Simulation summary

| Formula | System | experiment | Method | Result |
|---|---|---|---|---|
| L12 Cu$_{3}$Au | - | volume = 13.08 Å³/atom (diffraction) | PBEsol | atomic volume 12.8 Å3/atom |
| PtHfS$_{4}$ | free-standing 2D crystal | - | HSE06 | ionization energy 6.64 eV |